First-principles data

Compound; Space group; System; Theory; Result; experiment
YSc₂InN₄; R3̄m; -; DFT-PBEsol; "softest optical mode frequency at q = 0 (negative if unstable) 95.83 1/cm; one-third of the trace of the high-frequency dielectric tensor 10.19; mean long-wavelength refractive index 3.192"; -
GaAl₂B₃N₆; P3m1; +1.5% shear strain between [11-20] and [1-100]; DFT-PBEsol; "softest optical mode frequency at q = 0 (negative if unstable) 103.4 1/cm; one-third of the trace of the high-frequency dielectric tensor 5.089; mean long-wavelength refractive index 2.256"; -
Sn₂Zr₃CGe₄; Imm2; -; PET-OMAD-S (machine-learned potential); softest optical mode frequency at q = 0 (negative if unstable) -64.53 1/cm; -
TaNb₃P₄; C2; -; DFT-PBEsol; softest optical mode frequency at q = 0 (negative if unstable) 142.1 1/cm; -
InScN₂; P4̄m2; +0.5% biaxial strain in the (001) plane; DFT-PBEsol; "softest optical mode frequency at q = 0 (negative if unstable) 162.6 1/cm; one-third of the trace of the high-frequency dielectric tensor 6.904"; -
Mo2Se3Te; Imm2; -; PET-MAD-S 1.6+D3(BJ) (machine-learned potential); softest optical mode frequency at q = 0 (negative if unstable) 25.00 1/cm; -
GaAlN₂; C2/m; -; DFT-PBEsol; "softest optical mode frequency at q = 0 (negative if unstable) 156.9 1/cm; one-third of the trace of the high-frequency dielectric tensor 6.508; mean long-wavelength refractive index 2.551"; Al0.5Ga0.5N (alloy, P63mc): electronic permittivity = 4.4 (film, in the basal plane, infrared ellipsometry)
Cr₂Ga; I4/mmm; -; SevenNet-l3i5 (machine-learned potential); softest optical mode frequency at q = 0 (negative if unstable) 105.2 1/cm; -
LiMnOS; P3m1; -; PET-OMat-S (machine-learned potential); softest optical mode frequency at q = 0 (negative if unstable) -73.75 1/cm; -
Hf₂N₂S; P3̄m1; -; PET-OMAD-S+D3(BJ) (machine-learned potential); softest optical mode frequency at q = 0 (negative if unstable) 120.7 1/cm; -
YAlO₃; R3̄c; +1.5% biaxial strain in the (0001) plane, other dimensions held; DFT-PBEsol; softest optical mode frequency at q = 0 (negative if unstable) 36.19 1/cm; -
CaF2-type CoSi₂; -; -1.2% uniaxial strain along [111]; CHGNet 0.3.0 (machine-learned potential); softest optical mode frequency at q = 0 (negative if unstable) -107.3 1/cm; -